Calculated properties

chromium telluride Cr5Te8 (P-3m1) / PBE / magnetization M: 1.10 μB per atom; vs experimental value: CrTe1.6 (alloy, C2/m): saturation moment per atom 0.9231 μB (saturation magnetization)